{"compound": "RuP3O9", "space_group": "P21/c, no. 14", "method": "r²SCAN", "V/N [Å³ per atom]": 15}
{"compound": "Sr3Cu2RhO9", "space_group": "P-3m1, no. 164", "method": "r²SCAN", "V/N [Å³ per atom]": 12}
{"compound": "Y2Cu7Zn3", "space_group": "P2/m, no. 10", "method": "r²SCAN", "V/N [Å³ per atom]": 15}
{"compound": "MgMnO(AsO4)", "space_group": "P212121, no. 19", "method": "r2SCAN+U", "V/N [Å³ per atom]": 13}
{"compound": "C9H5AsS2", "space_group": "P21/c, no. 14", "method": "r2SCAN+rVV10", "V/N [Å³ per atom]": 13}
{"compound": "C5H3N3O5", "space_group": "Pna21, no. 33", "method": "r2SCAN+rVV10", "V/N [Å³ per atom]": 10, "experimental value": "volume 10.66 Å³/atom (298 K, diffraction)"}
{"compound": "FrAcS2", "space_group": "R-3m, no. 166", "method": "r2SCAN+rVV10", "V/N [Å³ per atom]": 35}
{"compound": "CoC4O4·6H2O", "space_group": "P21/c, no. 14", "method": "r2SCAN+U+rVV10", "V/N [Å³ per atom]": 8}
{"compound": "TlAcO3", "space_group": "P21/m, no. 11", "method": "r²SCAN", "V/N [Å³ per atom]": 20}
{"compound": "NaGa(CO3)2", "space_group": "R-3, no. 148", "method": "r²SCAN", "V/N [Å³ per atom]": 10}
{"compound": "Cs3DyEr2Se6", "space_group": "C2/m", "method": "r2SCAN+rVV10", "V/N [Å³ per atom]": 31}
{"compound": "MgNiGe3", "space_group": "Cmmm, no. 65", "method": "r²SCAN", "V/N [Å³ per atom]": 17}
{"compound": "Eu3GeO5", "space_group": "Cmc21", "method": "r²SCAN", "V/N [Å³ per atom]": 15}
{"compound": "ZrRh5Al4", "space_group": "P4/mmm, no. 123", "method": "r²SCAN", "V/N [Å³ per atom]": 14}
{"compound": "Tl3Pu2SbSe6", "space_group": "C2/m", "method": "r2SCAN+rVV10", "V/N [Å³ per atom]": 29}
{"compound": "Ti2CrSi6", "space_group": "C222", "method": "r²SCAN", "V/N [Å³ per atom]": 13}